DFT results

formula  space group  system  experiment  functional  remark  result
cubic TlMnCl$_{3}$  -  -  TlMnCl3 (phase not stated): ordered moment = 4.7 μB (for Mn, 77 K)  r2SCAN+rVV10  -  largest atomic spin magnetic moment 4.513 μ_B
BaAl$_{2}$Sn$_{2}$  P4/nmm  (1 0 0) slab, slab thickness = 5.1 Å  -  r2SCAN+SOC  -  surface energy σ 0.5 J m-2
Si$_{7}$C$_{3}$  Cm  bismuth replacing silicon (Bi$_{Si}$) (site 4 of 7), 1 of 21 replaced  -  DFT-LDA  -  density of states within about 0.4 eV of the Fermi energy 0.127 states/eV per atom
Ca$_{3}$PdZn$_{8}$  C2/m  -  -  rev-vdW-DF2  -  density of states within about 0.4 eV of the Fermi energy 0.425 states/eV per atom
Ca$_{2}$H$_{3}$Br  P$\bar{3}$m1  neutral calcium self-interstitial (Ca$_{i}$), periodic cell with 54 atoms  -  DFT-LDA  doubtful: a missing or small moment may come from starting with too little spin, or none  computed width of the largest electronic gap close to E$_{F}$ 1.468 eV; computed gap between the highest occupied and lowest unoccupied levels 0.000 eV
PdNi$_{2}$P  -  (010)-oriented slab, ~8 Å thick, indexed on the ordered crystal's axes, outermost Pd replaced by Li  -  GGA-PBEsol  -  nearest-neighbor distance averaged over all atoms 2.251 angstrom; out-of-plane distance between the outermost atoms 7.465 angstrom; distance from a substituted site to the nearest host atom in the film 2.496 angstrom
ScTaO$_{4}$  Pmn2$_{1}$  (1 0 0) slab, slab thickness = 5.9 Å  -  rMS-RPBEl  -  IP 6.8 eV
Ta5Nb3  P4/mmm  (110) surface, 9.3 Å film  -  GGA-PBEsol  doubtful  density of states within about 0.2 eV of the Fermi energy 1.182 states/eV per atom
HfSnSe$_{2}$Te$_{2}$  C2/m  (1 0 0) slab, slab thickness = 18.6 Å  -  r²SCAN  doubtful: it includes the strain energy of another functional's geometry  surface energy σ 0.0 J m-2
TaCoNiSi$_{3}$  R3m  (11$\bar{2}$0) slab, slab thickness = 9.6 Å  -  GGA-PBEsol  -  surface energy σ 2.2 J m-2
CaNb$_{2}$O$_{6}$  C2/m  -  -  GGA-PBEsol  -  effective mass of electrons 1.17 m₀
HfNbCoSi2  C2/m  (010) surface, 7.6 Å film  -  GGA-PBEsol  -  surface energy σ 2.7 J m-2
Ba2MgAu6Si  R-3m  (11-20) surface, 6.7 Å film  -  HSE  doubtful: it includes the strain energy of another functional's geometry  surface energy σ 0.5 J m-2
BaPt$_{2}$Sb$_{2}$  C2/m  neutral antimony vacancy (V$_{Sb}$) (4-fold site), periodic cell with 40 atoms  -  r²SCAN  -  density of states within about 0.4 eV of the Fermi energy 0.459 states/eV per atom
Zn$_{3}$S$_{2}$Te  Imm2  (0 1 0) slab, slab thickness = 11.9 Å  -  HSE  -  computed minimum direct energy gap 2.246 eV
Ta$_{3}$Ni  Pm$\bar{3}$n  scandium replacing tantalum (Sc$_{Ta}$), 1 of 24 replaced  -  r2SCAN+SOC  -  substitutional energy 0.1 eV
B$_{5}$P$_{3}$AsSb  R3m  silicon replacing phosphorus (Si$_{P}$) (site 3 of 3), 1 of 12 replaced  -  optB88-vdW  doubtful: it includes the strain energy of another functional's geometry  substitutional energy 1.1 eV
Zr$_{4}$Ru  I4/m  neutral zirconium vacancy (V$_{Zr}$), periodic cell with 25 atoms  -  GGA-PBEsol  -  density of states within about 0.4 eV of the Fermi energy 1.060 states/eV per atom
BaGd$_{2}$O$_{4}$  Fd$\bar{3}$m  neutral barium self-interstitial (Ba$_{i}$), periodic cell with 28 atoms  -  HSE  -  computed gap between the highest occupied and lowest unoccupied levels 0.000 eV
ordered AlAs$_{0.5}$Sb$_{0.5}$  Pm  neutral aluminum vacancy (V$_{Al}$) (site 3 of 6), pure-element reservoirs, 24-atom supercell  -  r²SCAN  doubtful  defect formation energy 2.8 eV
LaTaO$_{4}$  I4$_{1}$/a  -  LaTaO4 (Cmc21): volume = 13.63 Å³/atom (diffraction)  SevenNet-l3i5+D3(BJ) (machine-learned potential)  -  volume 14 Å^3/atom
Mg$_{2}$AgF$_{5}$  Cmcm  neutral fluorine vacancy (V$_{F}$) (site 3 of 3), pure-element reservoirs, 48-atom supercell  -  HSE  -  defect formation energy 5.1 eV
TaMoS$_{3}$Se  P$\bar{3}$m1  neutral selenium-on-sulfur antisite (Se$_{S}$) (site 3 of 3), periodic cell with 36 atoms  -  HSE  -  density of states within about 0.4 eV of the Fermi energy 0.269 states/eV per atom
FePt$_{2}$Ni  P4/mmm  manganese replacing iron (Mn$_{Fe}$), 1 of 8 replaced  -  r²SCAN  -  substitutional energy -0.8 eV
GaAl$_{5}$As$_{6}$  C222  zinc replacing aluminum (Zn$_{Al}$) (site 1 of 3), 1 of 10 replaced  -  HSE  -  computed width of the largest electronic gap close to E$_{F}$ 1.884 eV; computed gap between the highest occupied and lowest unoccupied levels 0.000 eV
PtCo$_{2}$Ni$_{2}$Al$_{5}$  Cm  -  -  PBEsol+DMFT  -  long-time d-shell moment in the paramagnet (maximum over sites) 0.365 μ_B; largest instantaneous d-shell moment m$_{inst}$ 1.353 μ_B; quasiparticle mass enhancement 1/Z 1.468
FeCo$_{2}$Pt  -  (100)-oriented slab, thickness ≈ 7 Å  -  HSE  -  magnetic moment per atom 1.9 μB per atom
MgCoO$_{3}$  R$\bar{3}$  (0001) slab, slab thickness = 9.0 Å  -  HSE03  -  largest atomic spin magnetic moment 1.035 μ_B
Cd$_{3}$HgZn$_{4}$S$_{8}$  Pm  neutral mercury-on-zinc antisite (Hg$_{Zn}$) (site 3 of 4), pure-element reservoirs, 32-atom supercell  -  PBEsol+D3  -  defect formation energy 0.9 eV
CSn$_{2}$Pb  Pmn2$_{1}$  -  -  PET-OMat-S (machine-learned potential)  doubtful: the cell and its end members may not have kept one structure  mixing energy relative to CPb$_{3}$ and CSn$_{3}$ in the Pmmn structure -12.18 meV atom⁻¹
ThCuPO  P4/nmm  -  -  EV93  -  density of states within about 0.2 eV of the Fermi energy 0.046 states/eV per atom
PbO  I4/m  copper replacing lead (Cu$_{Pb}$), 1 of 12 replaced  undoped PbO (P4/nmm): band gap = 1.94 eV (300 K, optical absorption)  r²SCAN  -  computed width of the largest electronic gap close to E$_{F}$ 0.927 eV; computed gap between the highest occupied and lowest unoccupied levels 0.852 eV